DFT (PBEsol) predicts that Rb4MgP2 (R-3m) (remark: doubtful) has an average high-frequency dielectric constant of 5.406 and a directionally averaged long-wavelength refractive index of 2.325.
HSE06 hybrid DFT gives PdNi2Ga (P4/mmm) (+0.8% biaxial strain in the (110) plane) (remark: doubtful: it relaxed to a cell whose proportions differ from the given one's by over 8%) an average volume per atom of 13.1 Å³/atom.
r2SCAN meta-GGA gives Cu2SiS2Te (Imm2) (under an applied pressure of 4 GPa) a distance from S to its farthest first-shell neighbor of 2.266 Å and a volumetric change of -4.632 %.
DFT (PBEsol) predicts that Cu2InAlS4 (I-42m) has a wavenumber of the lowest-lying optical phonon at the Brillouin zone centre (negative if imaginary) of 70.52 cm⁻¹.
HSE03 gives CaLa2Te3 (P-3m1) (+5.4% shear deformation between [0001] and [1-100]) a wavenumber of the lowest-lying optical phonon at the Brillouin zone centre (negative if imaginary) of 65.86 cm⁻¹.
BEEF-vdW gives Sc4Ir2Pt (R-3m) an average DOS within approximately ±0.2 eV of the Fermi level of 0.539 states/eV per atom.
DFT (PBEsol) gives KN3 (P4/mmm) a ΔHf of -0.22 eV/atom. Experimentally, KN3 (I4/mcm) has a formation enthalpy of -0.33 kcal/mol.
r²SCAN-L gives YSc2Ni3 (P4/mmm) an average DOS within approximately ±0.2 eV of the Fermi level of 0.684 states/eV per atom.
HSE06 hybrid DFT gives Ag2O3 (Fdd2) (+1.5% uniaxial strain along [001]) an average volume per atom of 12.8 Å³/atom. In the lab, unstrained Ag2O3 (Fdd2) shows a volume of 12.36 Å³/atom (diffraction).
GAM gives VB4 (C2/m) a calculated band gap Eg of 0.00 eV.
MS-B86bl gives Co2C (Pnnm) an average volume per atom of 8.9 Å³/atom. As measured, Co2C (Pnnm) has a volume of 9.38 Å³/atom (diffraction).
HSEsol gives PdPtS2 (Pmmm) a calculated band gap Eg of 0.94 eV.
DFT (PBEsol) gives ZrSi3C4 (R3m) an average volume per atom of 11.7 Å³/atom.
r2SCAN meta-GGA gives Ta4Nb4NiPd3 (I4mm) a bulk elastic modulus of 202 GPa.
GW (G₀W₀@HSE06) gives Pb2GeSe2Te (P3m1) a calculated minimum direct band gap of 1.065 eV.
r2SCAN meta-GGA gives Zn4Hg2Se4TeS (Cm) a calculated band gap Eg of 0.23 eV.